Simulation summary

Compound	Symmetry	Case	Method	E_form [eV/atom]	expt.
TiAlSi	#129	-	r2SCAN	-0.4	-
BaCo2B2	I4/mmm	-	r2SCAN	-0.2	-
CaGaGeN3	#9	-	HSE06	-0.6	-
HfTi2Ta2C4As	#194	-	PBEsol	-0.9	-
Sb3AsTe2	#164	-	r2SCAN+D4	0.0	-
CuZn7SnGe7N15	#1	without spin polarization	r2SCAN	-0.2	-
Ag3OsO6	#148	-	r2SCAN	-0.5	-
rocksalt NdO	-	-	r2SCAN	-3.0	formation enthalpy -574.3 kJ/mol (rocksalt, powder, high temperature oxide melt solution calorimetry)
Ga3BN4	#8	-	r2SCAN+rVV10	-0.6	-
Zr5Ni2	#194	-	r2SCAN	-0.2	-
WAlCN	#186	-	r2SCAN	-0.5	-
Rh3Cd2P	#213	-	r2SCAN	-0.5	-
Mg3Mo4N8	#194	-	r2SCAN	-0.9	-
ThZr2CTe	Cmcm	-	r2SCAN	-0.7	-
Sr8Zr6TaMoO24	#2	-	r2SCAN	-3.4	-
CdSi12O24	#6	-	r2SCAN	-2.9	-
ReHg7P16	#38	-	r2SCAN+rVV10	0.2	-
Ga3Sb2P	#9	-	r2SCAN+rVV10	-0.3	-
Lu3NbO7	#1	-	r2SCAN	-3.6	-
Sr4InAs3Te	Pbam	-	r2SCAN+rVV10	-1.3	-
MoGe2	#180	without spin polarization	r2SCAN	-0.1	-
CsTb7Ni4Cu12Si14Sb2	#123	-	r2SCAN	-0.6	-
AcVO4	#141	-	r2SCAN	-3.3	-
BiO(NO3)	#11	-	optB86b-vdW	-0.8	-
V8GeSi9As6	Cm	-	r2SCAN	-0.4	-
Ta7Nb2Te	#14	-	r2SCAN	-0.1	-
Mo16Ga5Al7B16	#35	-	r2SCAN	-0.4	-
Mg2Be2As2Te	#166	-	HSE06+D3	-0.6	-
CoNi3P8	#148	-	r2SCAN	-0.4	-
Zn2(NH3)Se2	#31	-	r2SCAN+rVV10	-0.6	-
Co3Ni5	#187	-	r2SCAN	0.0	-
NaLaTi2O6	R3	-	r2SCAN	-3.3	-